1. KNCO [R3m, no. 160]: GW (G0W0@r2SCAN) calculated minimum vertical band gap 8.054 eV
2. ScInS2 [P6_3/mmc, no. 194], +0.5% (10-10) biaxial strain: DFT-HSE06 calculated minimum vertical band gap 2.186 eV, harmonic mean of the directional hole effective masses 0.295 mₑ, strain energy E_s 0.397 meV/atom, average in-plane normal stress (+ tensile, − compressive) 0.558 GPa
3. RuIn3 [P4_2/mnm, no. 136], uniaxial ε_[100] = +1%, ε_⊥ = 0: DFT-r2SCAN calculated minimum vertical band gap 0.774 eV
4. Fr4HgP2 [R-3m, no. 166]: DFT-HSE06 calculated minimum vertical band gap 1.169 eV, harmonic mean of the directional hole effective masses 0.995 mₑ
5. Sn [Cmcm, no. 63], +3% (001) biaxial strain, out-of-plane dimension fixed: DFT-HSE06 calculated minimum vertical band gap 0.340 eV, strain energy E_s 19.82 meV/atom, average in-plane normal stress (+ tensile, − compressive) 2.595 GPa [measured: unstrained Sn (Fd-3m): band gap 0 eV (at an unstated temperature)]
6. ordered In0.5Al0.5Te [I4/mcm, no. 140], starting from the I4/mcm structure: DFT-r2SCAN calculated minimum vertical band gap 0.230 eV
7. CaSb2O4 [I4/mmm, no. 139]: DFT-HSE06 calculated minimum vertical band gap 2.161 eV, harmonic mean of the directional hole effective masses 0.807 mₑ
8. SbTaO4 [Cmc2_1, no. 36]: DFT-HSE06 calculated minimum vertical band gap 4.122 eV [measured: SbTaO4 (Pna21): band gap 3.7 eV (powder, diffuse reflectance)]
9. ordered Mg0.5Cd0.5Se [Amm2, no. 38], +0.5% (100) biaxial strain: DD-r2SCANH calculated minimum vertical band gap 2.892 eV, median energy of optical excitations 7.167 eV
10. KCu2PSe4 [I222, no. 23]: DFT-HSE06 calculated minimum vertical band gap 1.695 eV, harmonic mean of the directional hole effective masses 0.589 mₑ
11. beta-Y2NCl3 [C2/m, no. 12], +1.2% uniaxial strain parallel to [010]: DFT-HSE06 calculated minimum vertical band gap 3.786 eV
12. Ca2GaO3Br [P4/nmm, no. 129], at p = 9 GPa: DFT-r2SCAN calculated minimum vertical band gap 4.599 eV
13. ordered Hg0.4Zn0.6Te [R3m, no. 160]: DFT-HSE06 calculated minimum vertical band gap 0.971 eV
14. SbTeBr [P3m1], on the lattice of SbSeBr: DFT-r2SCAN calculated minimum vertical band gap 1.063 eV
15. BeMg3S2Te2 [R3m, no. 160]: HISS calculated minimum vertical band gap 2.754 eV, harmonic mean of the directional hole effective masses 0.447 mₑ
16. ordered CsHgBrI1.5Cl0.5 [Pm, no. 6], -0.8% uniaxial strain parallel to [001]: RS-DDH calculated minimum vertical band gap 4.056 eV